Compound; Symmetry; lab value; Theory; Volume [Å3/atom]
LiCaSn; P6̄m2, no. 187; -; PBEsol; 24
YNbO₄; P2/c, no. 13; YNbO4 (C2/c): volume 12.36 Å³/atom (diffraction); r2SCAN; 12